DFT results

[DFT-r2SCAN] tetragonal barium copper sulfur fluoride (space group #129), (100)-oriented surface, 8.1-Å-thick slab: electron affinity = 1.59 eV
[r2SCAN+D3(BJ)] 3R-indium monoselenide, two-dimensional crystal, number of layers: 2: electron affinity = 4.41 eV [experimental value: InSe (layered, R3m): electron affinity 4.45 eV (few layers)]